GeBi2Te4, sheet
functional: GGA-PBE
a-axis length: 4.368 Å
avg. NN distance rNN: 3.048 Å
out-of-plane distance between the outermost atoms: 11.05 Å

Sr2CaWO6 in Fm-3m
functional: GGA-PBEsol
a-axis length: 8.248 Å
density ρ: 5.861 g/cm^3
avg. NN distance rNN: 2.146 Å

NaNbS2 in P63/mmc
functional: GGA-PBE
a-axis length: 3.423 Å
c: 14.17 Å
density ρ: 4.160 g/cm^3
avg. NN distance rNN: 2.585 Å
shortest bond length from Na to its first coordination sphere: 2.806 Å
maximum distance from Na to its first-shell neighbors: 2.806 Å
measured: a = 3.366, c = 14.52 Å (diffraction)

Ag2GaVTe4 in I-4, +1% strain applied along the [001] axis
functional: DFT-LDA
a-axis length: 6.124 Å
c: 12.24 Å
density ρ: 6.126 g/cm^3
avg. NN distance rNN: 2.613 Å
shortest bond length from V to its first coordination sphere: 2.574 Å
maximum distance from V to its first-shell neighbors: 2.574 Å

MgCd5S6 in P31m, +2% strain applied along the [0001] axis
functional: r2SCAN meta-GGA
a-axis length: 7.124 Å
c: 6.860 Å
density ρ: 4.288 g/cm^3
avg. NN distance rNN: 2.510 Å
shortest bond length from Mg to its first coordination sphere: 2.453 Å
maximum distance from Mg to its first-shell neighbors: 2.463 Å

MgPd5P in P4/mmm
functional: GGA-PBEsol
a-axis length: 3.883 Å
c: 6.859 Å
density ρ: 9.431 g/cm^3
avg. NN distance rNN: 2.494 Å

KBiHf2O6 in C2/m
functional: GGA-PBE
a-axis length: 11.87 Å
b lattice parameter: 5.756 Å
c: 5.934 Å
density ρ: 6.259 g/cm^3
avg. NN distance rNN: 2.102 Å
β angle of the conventional unit cell: 113.4 degrees

Sc2CaHfO6 in R-3, under an applied pressure of 3 GPa
functional: GGA-PBEsol
a-axis length: 5.496 Å
c: 14.75 Å
density ρ: 5.223 g/cm^3
avg. NN distance rNN: 2.051 Å
mean bond length between the Ca site and its 6 nearest neighbours: 2.306 Å

BiSbTe3, ultrathin sheet, uniaxial strain εyy = -1.5%, y in-plane and ⊥ shortest lattice vector
functional: GGA-PBEsol
a-axis length: 4.294 Å
b lattice parameter: 7.326 Å
avg. NN distance rNN: 3.013 Å
out-of-plane distance between the outermost atoms: 7.506 Å
shortest bond length from Te to its first coordination sphere: 2.945 Å
maximum distance from Te to its first-shell neighbors: 3.197 Å

Al4HfZrC5 in R3m, under biaxial strain of +2.4% in the (0001) plane
functional: GGA-PBEsol
a-axis length: 3.401 Å
c: 40.33 Å
density ρ: 5.398 g/cm^3
avg. NN distance rNN: 2.101 Å
shortest bond length from Zr to its first coordination sphere: 2.376 Å
maximum distance from Zr to its first-shell neighbors: 2.390 Å

YFe2C2 in Fddd
functional: GGA-PBE
a-axis length: 5.930 Å
b lattice parameter: 8.408 Å
c: 8.997 Å

HfSiO4 in F-43m, under biaxial strain of +1% in the (111) plane
functional: GGA-PBE
a-axis length: 8.267 Å
density ρ: 3.182 g/cm^3
avg. NN distance rNN: 1.686 Å
shortest bond length from O to its first coordination sphere: 1.636 Å
maximum distance from O to its first-shell neighbors: 1.638 Å
lattice strain perpendicular to the (111) planes: -1.207 %
measured: unstrained HfSiO4 (hafnon (zircon type), I41/amd): density = 6.97 g/cm³

Na4AlVO6 in F222
functional: GGA-PBE
a-axis length: 6.383 Å
b lattice parameter: 8.828 Å
c: 18.07 Å
density ρ: 3.469 g/cm^3
avg. NN distance rNN: 2.022 Å

Sn5SiGe6 in P3m1
functional: GGA-PBEsol
a-axis length: 4.224 Å
c: 21.17 Å
density ρ: 5.368 g/cm^3
avg. NN distance rNN: 2.551 Å
shortest bond length from Si to its first coordination sphere: 2.531 Å
maximum distance from Si to its first-shell neighbors: 2.588 Å

PbSi3C4 in P3m1, +1.5% uniaxial strain along [11-20]
functional: GGA-PBE
a-axis length: 3.249 Å
c: 10.79 Å
density ρ: 5.660 g/cm^3
avg. NN distance rNN: 1.925 Å
shortest bond length from Pb to its first coordination sphere: 2.153 Å
maximum distance from Pb to its first-shell neighbors: 2.322 Å

InB3N4 in Pmm2, at 1.5 GPa
functional: rev-vdW-DF2
a-axis length: 2.666 Å
b lattice parameter: 6.031 Å
c: 9.943 Å
density ρ: 4.223 g/cm^3
avg. NN distance rNN: 1.507 Å
mean bond length between the In site and its 3 nearest neighbours: 2.019 Å

SnSb in Pmna, under biaxial strain of -3% in the (001) plane
functional: GGA-PBEsol
a-axis length: 5.821 Å
b lattice parameter: 11.41 Å
c: 3.231 Å
density ρ: 7.446 g/cm^3
avg. NN distance rNN: 2.973 Å
shortest bond length from Sn to its first coordination sphere: 2.950 Å
measured: unstrained SnSb (phase not stated): density = 6.94 g/cm³

TlCrO2F2 in P21/m
functional: PBE+U
a-axis length: 7.086 Å
b lattice parameter: 3.665 Å
c: 8.249 Å
β angle of the conventional unit cell: 111.6 degrees

HfSnS4 in Cmmm
functional: GGA-PBE
a-axis length: 8.558 Å
b lattice parameter: 8.712 Å
c: 3.764 Å
density ρ: 5.035 g/cm^3
avg. NN distance rNN: 2.523 Å
shortest bond length from Hf to its first coordination sphere: 2.513 Å

TiWTaC3 in P3m1
functional: GGA-PBEsol
a-axis length: 3.085 Å
c: 7.549 Å
density ρ: 11.97 g/cm^3
avg. NN distance rNN: 2.173 Å
shortest bond length from Ta to its first coordination sphere: 2.194 Å
maximum distance from Ta to its first-shell neighbors: 2.208 Å

CoZnCr4O8 in F-43m
functional: r2SCAN meta-GGA
a-axis length: 8.352 Å
density ρ: 5.247 g/cm^3
avg. NN distance rNN: 1.979 Å

MnRuAs in P-62m, +3% biaxial strain in the (0001) plane
functional: GGA-PBEsol
a-axis length: 6.635 Å
c: 3.432 Å
density ρ: 8.793 g/cm^3
avg. NN distance rNN: 2.518 Å
shortest bond length from Ru to its first coordination sphere: 2.433 Å
maximum distance from Ru to its first-shell neighbors: 2.491 Å
measured: unstrained MnRuAs (P-62m): a = 6.518, c = 3.619 Å

ordered ZnS0.75Te0.25 in P3m1
functional: GGA-PBEsol
a-axis length: 3.913 Å
c: 12.84 Å
density ρ: 4.734 g/cm^3
avg. NN distance rNN: 2.351 Å

Sr4Co6SO16 in Fmm2
functional: PBE+U
a-axis length: 13.46 Å
b lattice parameter: 13.47 Å
c: 9.588 Å